Simulation summary

Compound  Space group  System  Functional  Result  experiment
SrPtSi  No. 198  -  DFT-PBEsol  a 6.472 angstrom  a = 6.499 Å (single crystal, 293 K, single-crystal X-ray diffraction)
Mo4Se3S5  Cm  Sc substituting for Mo (site 2 of 4), 25% Sc  PBE+D3(BJ)  a 25.16 angstrom; b-axis length 3.225 angstrom; c-axis length 5.736 angstrom; mean dopant-site bond length (CN = 6) 2.556 angstrom; change in average atomic volume 4.167 %  -